Simulation summary

ordered Si0.5Sn0.5 (space group P3m1) (-0.5% biaxial strain parallel to (0001)) was studied in SevenNet-l3i5 (machine-learned potential), where its energy relative to the unstrained cell equals 0.402 meV/atom and its mean in-plane stress, positive in tension equals -0.469 GPa. Within PBEsol, InYN2 (space group C2/m) (ordered, space group R-3m) is found to have an energy relative to the Cm order of -6.420 meV/atom. Fe5Li3Na2O10 (space group P-1) was studied in PBE+U, where its lattice constant a equals 5.240 Å, its lattice constant b equals 6.202 Å and its lattice constant c equals 6.877 Å. Within PBE, ZrCoP2 (space group P4/nmm) (under uniaxial strain of +1% in the [001] direction) is found to have a mean transverse strain of -0.264 %. Within PBEsol, VCaBaO4 (space group I4mm) (+1.5% biaxial strain parallel to (100)) (remark: doubtful: the k-mesh, or the interpolation on it, may be too coarse) is found to have a density of states within about 0.2 eV of the Fermi level of 0.382 states/eV per atom. Within PBEsol, α-Si3N4 (-1% biaxial strain parallel to (11-20)) is found to have a volume of 10 Å³/atom. Experimentally, unstrained Si3N4 (P31c) has a volume of 10.49 Å³/atom (diffraction). An ultrathin sheet of MoS2 (fixed TaS2 cell) was studied in PBEsol, where its work function equals 5.2 eV. Within PET-OMat-S (machine-learned potential), NbZrHf2O8 (space group Pmm2) (+0.8% biaxial strain parallel to (001)) is found to have an energy relative to the unstrained cell of 2.382 meV/atom and a mean in-plane stress, positive in tension of 4.197 GPa. ZrGeSiO6 (space group P2) was studied in PBE, where its density equals 2.840 g/cm³, its mean distance to the nearest neighbour equals 1.717 Å, its lattice constant a equals 5.378 Å, its lattice constant b equals 6.178 Å, its lattice constant c equals 5.695 Å and its β of the conventional cell equals 117.2 °. MnFe2Co (space group Pmmm) (-0.75% uniaxial strain along [100]) was studied in PBE (remark: doubtful), where its density of states within about 0.2 eV of the Fermi level equals 0.942 states/eV per atom. Within PBE, B20 RuSi is found to have a shear modulus (Hill average) of 99.21 GPa, a Young's modulus (Hill average) of 255.8 GPa, an elastic constant C11 of 286.4 GPa, an elastic constant C12 of 160.1 GPa and an elastic constant C44 of 134.3 GPa. Ge3P4 (space group Fd-3m) was studied in PBE, where its density equals 4.088 g/cm³, its mean distance to the nearest neighbour equals 2.432 Å, its lattice constant a equals 10.36 Å and its mean distance from the P site to its 4 nearest neighbours equals 2.475 Å. Within PBE, NbAlO4 (space group I-4m2) (remark: doubtful) is found to have a mean electron effective mass of 0.55 m_e. SnZrO4 (space group P-3m1) (-0.75% biaxial strain parallel to (0001)) was studied in LDA, where its energy relative to the unstrained cell equals 2.013 meV/atom and its mean in-plane stress, positive in tension equals -3.321 GPa. ZrVRuSi2 (space group I-4m2) was studied in SevenNet-0 (machine-learned potential) (remark: without LO-TO splitting), where its highest zone-center phonon frequency equals 523 cm-1. Fe2CoPd (space group P4/mmm) was studied in PBE, where its volume equals 13 Å³/atom. H-LaBO3 (space group P2_1/m) was studied in HSE06@PBE, where its calculated smallest direct gap equals 7.404 eV. ordered AlP0.5Sb0.5 (space group R3m) was studied in HSE06, where its calculated smallest direct gap equals 1.115 eV. Within rVV10, CoTiCl6 (space group R3) (remark: doubtful) is found to have a hole mass (harmonic mean over directions) of 5.088 m_e. AlFeO3 (space group R32) (P = 4 GPa) was studied in PBEsol, where its lattice constant a equals 4.857 Å, its lattice constant c equals 13.22 Å, its density equals 4.826 g/cm³, its mean distance to the nearest neighbour equals 1.873 Å, its shortest distance from O to its first shell of neighbours equals 1.844 Å and its longest distance from O to its first shell of neighbours equals 1.989 Å. ZnCdMg2O4 (space group C2/m) (+2% biaxial strain parallel to (100)) was studied in r²SCAN, where its energy relative to the unstrained cell equals 7.752 meV/atom and its mean in-plane stress, positive in tension equals 5.706 GPa. Within r²SCAN, Sc2BiAlO6 (space group R3) (on the lattice of Sc2InAlO6) is found to have a calculated band gap of 3.3 eV. Within revTPSS, Zr2BiNaO6 (space group P4mm) (remark: doubtful) is found to have a hole mass (harmonic mean over directions) of 1.855 m_e. Within PBEsol, InF3 (space group P321) is found to have a density of 4.036 g/cm³, a mean distance to the nearest neighbour of 2.068 Å, a lattice constant a of 5.845 Å, a lattice constant c of 7.168 Å and a shortest distance from In to another atom of 2.068 Å. Measurements on InF3 (hexagonal, R-3c) find a density of 4.39 g/cm³ (298 K). Within PBEsol, Ga2MgS2Se2 (space group C2) (+1.5% biaxial strain parallel to (001)) is found to have a volume of 24 Å³/atom. SnMnCaO4 (space group Imma) (under uniaxial strain of +3% in the [100] direction) was studied in LDA, where its net magnetic moment equals 0.7 μB/atom. Within r²SCAN, face-centered cubic Pd is found to have an elastic constant C44 of 60.01 GPa. When it is measured, the C44 is 71.7 GPa (single crystal, 300 K, adiabatic). Na3SI (space group Pm-3m) was studied in PBE, where its hole mass (harmonic mean over directions) equals 0.984 m_e, its shear modulus (Hill average) equals 11.49 GPa, its Young's modulus (Hill average) equals 28.72 GPa, its Poisson's ratio (Hill average) equals 0.249 and its longitudinal speed of sound in a polycrystal equals 3.705 km/s. ZnCdCu2O4 (space group Cm) was studied in MACE-MPA-0 (machine-learned potential) (remark: without LO-TO splitting), where its highest zone-center phonon frequency equals 465 cm-1. GaInSeTe (space group R3m) (+3% biaxial strain parallel to (0001)) was studied in PBE+D3(BJ) (remark: without LO-TO splitting), where its highest zone-center phonon frequency equals 240 cm-1. Ga2In4P3Sb3 (space group Cm) (-0.8% biaxial strain parallel to (001)) was studied in LAK, where its volume equals 29 Å³/atom. BiBr3 (space group P6_322) ((0001) in-plane biaxial strain of -4.5%, no out-of-plane cell relaxation) was studied in r²SCAN+D3(BJ), where its mean electron effective mass equals 0.54 m_e.